Computed values

W2AlInO8 [C2/c]
functional: CHGNet 0.3.0 (machine-learned potential)
mean atomic volume: 12 Å3/atom

LaRuNiGa2 [P4/nmm]
functional: DFT-PBEsol
mean atomic volume: 18 Å3/atom

Fe10Ga5Sn [Immm]
functional: SevenNet-l3i5 (machine-learned potential)
mean atomic volume: 13 Å3/atom

MgInBr3 [Pnma]
functional: DFT-r2SCAN
mean atomic volume: 30 Å3/atom
lab value: volume = 28.69 Å³/atom (diffraction)

Ta8Au [I4/mmm]
functional: DFT-r2SCAN
mean atomic volume: 18 Å3/atom

KVN2 [I41/amd]
functional: WC
mean atomic volume: 17 Å3/atom

Ti5Ru6As [Immm]
functional: r²SCAN+D3(BJ)
mean atomic volume: 14 Å3/atom

TaNb2MoAs8 [Pm]
functional: DFT-PBEsol
mean atomic volume: 17 Å3/atom